First-principles data

At the DFT-PBEsol level, RuFeS4 (P2/m, #10) (biaxial ε∥ = +1%, (010) plane) (remark: doubtful) shows a static εr of 25.3.
At the DFT-PBE level, Fe6TeSe5 (R32, #155) shows a net magnetic moment μ of 0.00 μB per atom.
According to DFT-PBEsol, HfTi6C2N5 (R3m) (-1.2% biaxial strain in the (0001) plane) has a density of electronic states g(E) within roughly 0.4 eV on either side of the Fermi level of 0.322 states/eV per atom, a strain energy per atom of 5.140 meV atom⁻¹ and an average in-plane stress (σxx + σyy)/2 (tensile > 0) of -6.960 GPa.
According to DFT-PBE, RbAlO2 (Pna21) (-3% biaxial strain in the (001) plane) has a distance from rubidium to the furthest atom in its first coordination sphere of 3.017 Å and a strain component in the direction normal to (001) of 2.398 %.
At the DFT (r2SCAN) level, Ga2PAs (P3m1) (+4.5% biaxial strain in the (0001) plane) shows an atomic volume of 23.0 A^3/atom.
According to DFT-PBEsol, tetragonal PbTiO3 (P4mm) (+3% uniaxial strain along [110]) has an average high-frequency dielectric constant of 7.488 and an isotropically averaged refractive index n(λ → ∞) of 2.736. When unstrained PbTiO3 (P4mm) is measured, the electronic permittivity is 6.25. When unstrained PbTiO3 (tetragonal, P4mm) is measured, the refractive index is 2.75 (at 589 nm).
At the DFT (LDA) level, cubic PbHfO3 (Pm-3m) shows a frequency of the lowest Γ-point optical mode (negative values denote imaginary frequencies) of -122.7 cm^-1, an average high-frequency dielectric constant of 6.654, an isotropically averaged refractive index n(λ → ∞) of 2.579 and a birefringence n∥ − n⊥ relative to the optic axis of 0.000.
According to DFT (r2SCAN), NbGa2 (P6_222, #180) (remark: doubtful: the cell is unstable against strain in DFT) has a C11 of 178.9 GPa, a C12 of 80.89 GPa, a C13 of 80.01 GPa, a C33 of 316.0 GPa and a C44 of -42.73 GPa.
At the PBE+U level, MnS (I-4m2, #119) (biaxial ε∥ = +2%, (001) plane) shows a maximum local spin moment of 4.430 μ_B. In experiments on unstrained MnS (α, Fm-3m), the ordered moment is 5 μB (for Mn, 4.2 K).
At the PBE0 level, K3Cl2Br (P-3m1, #164) (biaxial ε∥ = +2%, (0001) plane) shows a calculated smallest direct gap of 6.738 eV.
At the LAK level, ZrSiC2 (R3m, #160) (under an applied pressure of 2.5 GPa) shows a hole effective mass (harmonic mean over directions) of 0.807 m₀.
According to CHGNet 0.3.0 (machine-learned potential), KLaTiO4 (P4/nmm) (-2% biaxial strain in the (001) plane) has an atomic volume of 14.4 A^3/atom. Measurements on unstrained KLaTiO4 (P4/nmm) find a volume of 14.20 Å³/atom (298 K, diffraction).
At the GFN1-xTB (tight binding) level, cubic VC (remark: without LO-TO splitting) shows a highest Γ-point phonon frequency of 429 cm^-1.
At the DFT-PBE level, Ta3NbSe10 (Pm, #6) shows a calculated smallest direct gap of 0.756 eV.
At the AM05 level, Mg2ZrSnO6 (P4/mmm, #123) shows a calculated Eg of 0.93 eV.
According to PET-OMAD-S (machine-learned potential), an isolated sheet of GeBi2STe3 has a formation energy from the elements of -0.21 eV per atom.
At the PBE+U level, AgCdFeF6 (P321, #150) shows a maximum local spin moment of 4.430 μ_B.
At the DFT-PBEsol level, Cd8Se5Te3 (P3m1, #156) (biaxial ε∥ = -3%, (0001) plane) shows an atomic volume of 29.4 A^3/atom.
At the revPBE level, WNb2C3 (P-3m1, #164) shows a density of electronic states g(E) within roughly 0.2 eV on either side of the Fermi level of 0.413 states/eV per atom.
According to DFT-PBEsol, rock-salt SnTe (Fm-3m) (-2% biaxial strain in the (001) plane) has a frequency of the lowest Γ-point optical mode (negative values denote imaginary frequencies) of 39.05 cm^-1.
At the DFT-PBEsol level, TaTiV2O8 (Cm, #8) (-3% equibiaxial strain in (001), other strain components zero) (remark: doubtful) shows a strain energy per atom of 33.96 meV atom⁻¹.
According to PET-OMat-S (machine-learned potential), CuPt-ordered In2SbAs (R3m, #160) (biaxial ε∥ = -2.4%, (0001) plane) has an atomic volume of 32.0 A^3/atom.
According to DFT (r2SCAN), beta-GaN has an atomic volume of 11.4 A^3/atom. When GaN (P63mc) is measured, the volume is 11.52 Å³/atom (diffraction).
According to MACE-MPA-0 (machine-learned potential), Cu2ScAlO4 (C2/m) has an atomic volume of 11.7 A^3/atom.
At the DFT (LDA) level, NaAsSTe (Pmm2, #25) shows a calculated Eg of 0.00 eV.
According to DFT-PBEsol, ScAlSi (P-6m2, #187) has an atomic volume of 17.4 A^3/atom.
According to DFT-PBEsol, Sr2ZnN2 (I4/mmm, #139) (remark: without LO-TO splitting) has a highest Γ-point phonon frequency of 661 cm^-1.
According to DFT-PBEsol, SiGe7 (P3m1, #156) (-1.5% strain applied along the [0001] axis) has a lattice parameter a of 4.001 Å, a c-axis lattice parameter of 12.88 Å, a ρ of 4.987 g/cc, an average nearest-neighbor distance of 2.424 Å, a min. Si–1NN distance of 2.381 Å and a distance from silicon to the furthest atom in its first coordination sphere of 2.427 Å.
At the PET-OMat-S (machine-learned potential) level, Ga2Al2SbAs3 (R3m, #160) (biaxial ε∥ = +4.5%, (11-20) plane) shows an atomic volume of 27.0 A^3/atom.
At the PET-OMat-S (machine-learned potential) level, TiTaAlC (P-3m1) (+3% biaxial strain in the (0001) plane) shows an atomic volume of 14.9 A^3/atom.
According to CHGNet 0.3.0 (machine-learned potential), HgIn (P-6m2, #187) has an atomic volume of 27.4 A^3/atom. Experiment gives HgIn (R-3m) a volume of 24.25 Å³/atom (diffraction).
According to GFN1-xTB (tight binding), an isolated sheet of ZrS2 (uniaxial strain of +4.8% in the sheet plane, transverse to the shortest primitive vector) (remark: without LO-TO splitting) has a highest Γ-point phonon frequency of 273 cm^-1.